ScOF (P21/c): calculated and measured properties

### Volume
| source | value | notes |
|---|---|---|
| r2SCAN meta-GGA | 12.3 Å³/atom | calculated |
| lab | 11.46 Å³/atom | diffraction |